Calculated properties

Calculations on Sn2SSe (Pmm2) (-0.75% uniaxial strain along [001]) with SevenNet-0 (machine-learned potential) yield a volume of 26.9 Å³ per atom.
Calculations on Al1 As2 B4 N3 (Cm, No. 8) with GGA-PBEsol yield a density of 4.301 g/cm³, a mean distance to the nearest neighbour of 1.714 Å, a lattice constant a of 11.50 Å, a lattice constant b of 2.639 Å, a lattice constant c of 8.562 Å and a β of the conventional cell of 128.9 °.
Calculations on Al1 Hf2 N3 (Immm, No. 71) (at 12 GPa) with GGA-PBE yield a calculated band gap of 0.00 eV.
With GGA-PBEsol, we obtain for ordered RuCl₀.₅Br₂.₅ (Amm2, No. 38) a density of states within about 0.2 eV of the Fermi level of 0.697 states/eV per atom.
With GGA-PBEsol, we obtain for GeSn3C4 (R3m) (at 15 GPa) a volume of 13.4 Å³ per atom.
With PBE+D3, we obtain for B2 Cd2 O5 (P-1, No. 2) (+1.5% biaxial strain in the (010) plane, other dimensions held) an electron effective mass of 0.44 electron masses.
With GGA-PBE, we obtain for trigonal Se (P3121) a shear modulus (Hill average) of 7.19 GPa, a Young's modulus (Hill average) of 17.60 GPa, an elastic constant C11 of 9.12 GPa, an elastic constant C12 of 3.02 GPa and an elastic constant C13 of 10.61 GPa. Measurements on Se (P3121) find a shear modulus of 6.46 GPa (gray), a Young's modulus of 23.4 GPa (hexagonal, isotropic average of single-crystal elastic constants, ultrasonics), a C11 of 18.7 GPa (hexagonal, single crystal, 300 K), a C12 of 6.6 GPa (at room temperature, on a single crystal) and a C13 of 26.2 GPa (hexagonal, single crystal, 300 K).
Calculations on CsAgP2S6 (Imm2) with HSE06 hybrid DFT yield a calculated band gap of 1.98 eV.
Calculations on B4 Rh5 (P6₃/mmc, No. 194) (-2% uniaxial strain along [11-20]) with MACE-MPA-0 (machine-learned potential) yield a volume of 10.9 Å³ per atom. Experiment gives unstrained B4 Rh5 (P63/mmc) a volume of 10.72 Å³/atom (diffraction).
Calculations on ordered In₀.₅Sc₀.₅N (P3m1, No. 156) (at 6 GPa) with GGA-PBE yield a lattice constant a of 3.531 Å, a lattice constant c of 5.425 Å, a density of 5.324 g/cm³, a mean distance to the nearest neighbour of 2.104 Å and a mean distance from the Sc site to its 4 nearest neighbours of 2.096 Å.
Calculations on Mg3ZnO4 (Pm-3m) with GGA-PBE yield a lowest optical phonon at the zone centre (negative if imaginary) of 178.7 cm⁻¹ and a mean electronic relative permittivity of 3.725.
With r2SCAN meta-GGA, we obtain for Ni1 Sn4 (Ccce, No. 68) a formation energy of -0.02 eV per atom.
With GGA-PBEsol, we obtain for Al1 Ga1 N1 P1 (Pmm2, No. 25) (-2% biaxial strain in the (001) plane) an energy relative to the unstrained cell of 6.782 meV/atom and a mean in-plane stress, positive in tension of -3.537 GPa.
Calculations on TaNbV2N4 (Pmm2) (+3% biaxial strain in the (001) plane) with PW91 yield a density of states within about 0.2 eV of the Fermi level of 0.103 states/eV per atom.
Calculations on TaBSi2 (P3m1) with GGA-PBEsol yield a calculated band gap of 0.00 eV.
Calculations on CaAl2ZrO6 (R32) with GGA-PBE (remark: without LO-TO splitting) yield a highest zone-center phonon of 758 cm⁻¹.